| Formula | Space group | Case | Theory | Atomic volume [A^3/atom] | measured |
|---|---|---|---|---|---|
| B1 silver monobromide | - | - | PBE | 25.0 | volume 24.07 Å³/atom (diffraction) |
| wurtzite aluminium antimonide | P6<sub>3</sub>mc, no. 186 | - | PBE | 30.4 | AlSb (F-43m): volume 28.86 Å³/atom (diffraction) |
| rock salt barium monoselenide | - | -1% biaxial strain parallel to (001) | SCAN | 36.2 | unstrained BaSe (Fm-3m): volume 35.94 Å³/atom (diffraction) |
| hexagonal titanium diboride | - | at 7.5 GPa | PET-OMAD-S (machine-learned potential) | 8.1 | TiB2 (P6/mmm) at ambient pressure: volume 8.59 Å³/atom (diffraction) |
| NbGa2 | P6/mmm | - | PET-MAD-S 1.6 (machine-learned potential) | 15.8 | - |
| tetragonal ordered In<sub>0.25</sub>Ga<sub>0.75</sub>P | P-4m2, no. 115 | - | PET-OMAD-S (machine-learned potential) | 21.4 | - |
| antiperovskite MgCNi<sub>3</sub> | - | - | AM05 | 10.7 | - |
| tetragonal PdS (palladium monosulfide) | P4<sub>2</sub>/mmc, no. 131 | - | PBEsol | 18.4 | PdS (P42/m): volume 17.08 Å³/atom (diffraction) |
| hexagonal InCu<sub>2</sub>Sb | P-6m2, no. 187 | - | PBEsol | 18.3 | - |
| ZrTiN2 | P4/mmm | 1 + 1 superlattice | r2SCAN | 10.9 | - |
| rock salt calcium monosulfide | Fm-3m, no. 225 | +2% axial strain in the [001] direction | PBE+D4 | 23.0 | unstrained CaS (Fm-3m): volume 23.03 Å³/atom (diffraction) |
| zinc-blende GaAs | F-43m | +3% uniaxial strain along [001] | GFN1-xTB (tight binding) | 24.3 | unstrained GaAs (F-43m): volume 22.59 Å³/atom (diffraction) |
| RuNi | P-3m1 | - | PBEsol | 12.1 | - |
| cubic SrI<sub>2</sub> (strontium diiodide) | Fm-3m, no. 225 | - | PET-OMAD-S (machine-learned potential) | 41.1 | SrI2 (Pbca): volume 41.18 Å³/atom (diffraction) |
| cubic Rb2GeF6 | Fm-3m | - | PBEsol | 17.3 | Rb2GeF6 (P63mc): volume 16.35 Å³/atom (diffraction) |
| hexagonal LiPt | P-6m2, no. 187 | - | PET-MAD-S 1.6 (machine-learned potential) | 13.7 | volume 13.62 Å³/atom (diffraction) |
| tetragonal diplatinum silicide | - | at 2 GPa | r2SCAN | 15.3 | Pt2Si (I4/mmm) at ambient pressure: volume 15.49 Å³/atom (diffraction) |
| tetragonal ordered In<sub>0.75</sub>Al<sub>0.25</sub>P | P-4m2, no. 115 | - | GFN1-xTB (tight binding) | 25.1 | - |
| LiC | Immm | - | LDA | 10.9 | volume 11.99 Å³/atom (diffraction) |
| rhombohedral ZnCSe<sub>3</sub> | R-3c, no. 167 | - | MACE-MPA-0 (machine-learned potential) | 21.6 | - |
| cubic LaN<sub>2</sub> | Fm-3m, no. 225 | - | r2SCAN | 16.6 | - |
| fluorite-type NbH2 | Fm-3m | - | PBE | 8.0 | volume 7.92 Å³/atom (diffraction) |
| tetragonal TiS<sub>2</sub> (titanium disulphide) | I4<sub>1</sub>/amd, no. 141 | - | LDA | 18.0 | TiS2 (C2/m): volume 39.12 Å³/atom (diffraction) |
| tetragonal TaWSi<sub>4</sub> | P4/mmm, no. 123 | - | RPBE | 14.4 | - |